Simulation summary

PBEsol run on YIn3 (P63/mmc) finished: ρ_ph(300 K) in the ab plane = 33.13 micro-ohm cm, 300 K lattice-scattering resistivity along c = 32.76 micro-ohm cm, EPC constant λ = 0.545, electron MFP at 300 K = 5.679 nm [measured: YIn3 (Pm-3m): resistivity 8 μΩ cm (single crystal, 295 K, four-wire resistance)]